Computed values

According to HSE06 hybrid DFT, B4As3P [P-43m] has a V/N of 13 Å^3/atom. According to HSE06 hybrid DFT, TaIrSi [F-43m] has a V/N of 17 Å^3/atom. Experiment gives TaIrSi (Pnma) a volume of 14.64 Å³/atom (diffraction). At the r2SCAN meta-GGA level, HfAl3 [P4/mmm] shows a V/N of 17 Å^3/atom. According to r2SCAN meta-GGA, Fe2PdPt [P4/mmm] has a V/N of 14 Å^3/atom. According to DFT (PBEsol), HfAlAs [P4/nmm] has a V/N of 18 Å^3/atom. At the r2SCAN+U level, MgMoO4 [P-1] shows a V/N of 14 Å^3/atom. When MgMoO4 (C2/m) is measured, the volume is 13.23 Å³/atom (293 K, diffraction). According to r2SCAN meta-GGA, MgCo2 [P63/mmc] has a V/N of 13 Å^3/atom. At the r2SCAN meta-GGA level, Cr3Te4 [Pm-3m] shows a V/N of 25 Å^3/atom. At the r2SCAN meta-GGA level, ScSe2 [C2/m] shows a V/N of 24 Å^3/atom. At the r2SCAN+rVV10 level, Tl3LaIn6Sn6Te18 [R32] shows a V/N of 36 Å^3/atom. At the r2SCAN meta-GGA level, RaLa4Ti4O15 [P-3c1] shows a V/N of 13 Å^3/atom. At the optB86b-vdW level, MgBi2 [I4/mmm] shows a V/N of 28 Å^3/atom. At the r2SCAN meta-GGA level, Rh3IrP4Te4 [R3] shows a V/N of 19 Å^3/atom. According to r2SCAN meta-GGA, Mg2SbN [Cmcm] has a V/N of 18 Å^3/atom. At the r2SCAN+rVV10 level, BiS2 [C2/m] shows a V/N of 24 Å^3/atom. At the r2SCAN meta-GGA level, stannite Cu2ZnSiSe4 shows a V/N of 21 Å^3/atom. According to r2SCAN meta-GGA, Sc3Os2IrGe2B [Amm2] has a V/N of 15 Å^3/atom. At the DFT (PBEsol) level, Ti3AuN [Pm-3m] shows a V/N of 14 Å^3/atom. At the r2SCAN meta-GGA level, Ca2Ta2O7 [P21] shows a V/N of 13 Å^3/atom. Experiment gives Ca2Ta2O7 (Fd-3m) a volume of 12.67 Å³/atom (diffraction). At the r2SCAN+rVV10 level, GaAl4Sb5 [Imm2] shows a V/N of 29 Å^3/atom. At the r2SCAN+rVV10 level, TlSe-type In0.5Ga0.5Se shows a V/N of 25 Å^3/atom. According to r2SCAN meta-GGA, Li2PtGe [F-43m] has a V/N of 13 Å^3/atom. At the r2SCAN meta-GGA level, Hf5BN4 [I4/m] shows a V/N of 12 Å^3/atom. At the r2SCAN+rVV10 level, Pb3Bi3InTe8 [R-3m] shows a V/N of 34 Å^3/atom.